Calculated properties

When the (112) surface of Ac3Ni4Rh2B6C3 (I4/mmm) (no spin) is calculated with GGA-PBEsol, the specific surface energy is 1.51 J m-2. When Ru1 Sc2 Te2 (I-42d) is calculated with r2SCAN meta-GGA, the volume is 23.4 Å³ per atom. We ran r2SCAN+rVV10 on EuHg7Zn8Se8S8 (R3m) and found that its volume is 24.4 Å³ per atom. We ran GGA-PBEsol on CaNiGa (P4/nmm) and found that its bulk elastic modulus is 53 GPa. We ran r2SCAN meta-GGA on ε-iron monosilicide and found that its shear modulus G is 134 GPa and its elastic modulus (E) is 328 GPa. Measurements on it find a shear modulus of 116.5 GPa (ultrasonic interferometry with synchrotron X-rays) and a Young's modulus of 310 GPa. When a (11-20)-oriented Al5 Co2 Fe2 Ni1 surface (R-3m) is calculated with RPBE (remark: on (11−20), next to Al, Fe and Ni), the RPBE dissociative adsorption energy of N2 (adjacent fragments) is -0.16 eV. When a (201)-oriented Mg15 Se11 Te4 surface (P2_1) is calculated with r2SCAN meta-GGA, the specific surface energy is 0.45 J m-2. We ran vdW-DF3-opt2 on lithium amide (P-42_1m) and found that its E_exf is 19.1 meV/Å². We ran r2SCAN+rVV10 on sodium sulfate (P6_222) and found that its ρ is 2.62 g/cm³, its decomposition energy (negative if stable) is 51 meV/atom and its cohesive energy (E_coh) is 4.34 eV atom⁻¹. Measurements on Na2SO4 (Fddd) find a density of 2.69 g/cm³ (288 to 298 K) and a cohesive energy of 2877.2 kJ/mol (enthalpy of atomisation at 298 K). We ran r2SCAN meta-GGA on YPt2B (P6222) and found that its volume is 16.3 Å³ per atom. We ran r2SCAN meta-GGA on the V(Si)^{0} defect in C35 Si37 (P3m1) and found that its net moment change per monovacancy (ΔM_vac) is 0.00 μ_B. When Co7 Os1 Pt24 (Pm-3m) is calculated with r2SCAN meta-GGA, the formation energy is -0.11 eV atom⁻¹.